[r2SCAN+D4+SOC] wurtzite indium monoantimonide (P63mc), uniaxial strain ε = -0.75% along [0001]: atomic volume = 34.7 Å3/atom [expt.: unstrained InSb (F-43m): volume = 33.98 Å³/atom (diffraction)]
[MACE-MPA-0 (machine-learned potential)] Mo2Ag2Cu (I4mm), uniaxial strain ε = +0.8% along [001]: atomic volume = 15.7 Å3/atom
[PBEsol] ceria (cerium(IV) oxide) (Fm-3m), (001) biaxial strain, ε = -2.4%: atomic volume = 12.7 Å3/atom [expt.: unstrained CeO2 (Fm-3m): volume = 13.19 Å³/atom (295 K, diffraction)]
[optB88-vdW] Ga3BSb4 (P-4m2): atomic volume = 27.3 Å3/atom
[BEEF-vdW] ScTiFe4 (F-43m) (remark: doubtful): atomic volume = 13.7 Å3/atom
[MACE-MPA-0 (machine-learned potential)] Ti6Rh2MnCo3 (I4mm): atomic volume = 13.7 Å3/atom
[BLYP] LaRuCoAs2 (I-4m2): atomic volume = 20.1 Å3/atom
[HSE06+D3(BJ)] Sb2Se2Te (R3m): atomic volume = 26.9 Å3/atom [expt.: volume = 28.79 Å³/atom (diffraction)]
[LDA] MgGaAlSeS2Te (P1), +0.8% biaxial strain in the (001) plane: atomic volume = 24.4 Å3/atom
[MACE-MPA-0 (machine-learned potential)] Ti3Pd5 (P4/mmm), +3% biaxial strain in the (001) plane: atomic volume = 16.4 Å3/atom
[r2SCAN] CaPtZn2 (P4/mmm): atomic volume = 17.9 Å3/atom
[r2SCAN] Na2LiSb (Fm-3m): atomic volume = 24.2 Å3/atom
[TM] Ba2ZrNbO6 (Fm-3m): atomic volume = 14.3 Å3/atom
[HSE06] TiNiGa (P-62m): atomic volume = 13.6 Å3/atom [expt.: volume = 14.08 Å³/atom (diffraction)]
[r2SCAN] PbZrO3 (P21/m): atomic volume = 14.0 Å3/atom [expt.: PbZrO3 (Pbam): volume = 14.25 Å³/atom (300 K, diffraction)]
[PBEsol] Mn2RhB2 (Cmmm): atomic volume = 9.3 Å3/atom
[rev-vdW-DF2] Ag7Cu (Fm-3m): atomic volume = 16.6 Å3/atom
[r2SCAN] famatinite (Cu3SbS4), uniaxial strain ε = +1% along [100]: atomic volume = 19.4 Å3/atom [expt.: unstrained Cu3SbS4 (I-42m): volume = 19.49 Å³/atom (diffraction)]
[HSE12s] Ta3MnRh4 (I4/mmm): atomic volume = 15.3 Å3/atom
[r2SCAN] CaWS4 (I41/a): atomic volume = 24.4 Å3/atom
[mBEEF] Al4Sn (I4/m): atomic volume = 18.2 Å3/atom
[HSE06+D3] IrSF (P3m1), at 2 gigapascals: atomic volume = 15.0 Å3/atom
[r2SCAN] FrOsF6 (R-3m), (10-10) biaxial strain, ε = -1%: atomic volume = 19.4 Å3/atom
[HSE06] vanadium aluminium carbide MAX phase, uniaxial strain ε = -3% along [11-20]: atomic volume = 11.4 Å3/atom